Simulation summary

compound  symmetry  experimental value  method  remark  net spin moment [μB/atom]
Cr₂GaC  P6₃/mmc, hexagonal  -  DFT-HSE06  in its own antiferromagnetic order  0.00
hexagonal Mn5Si3  P63/mcm  -  DFT-PBE  in its own antiferromagnetic order  0.00
TiAu₂  I4/mmm, tetragonal  -  BEEF-vdW  in its own antiferromagnetic order  0.00
C15 GdFe₂  Fd-3m, cubic  net moment 1.31 μB/atom (at 5 K, by SQUID magnetometry, on a polycrystal)  revPBE  -  1.14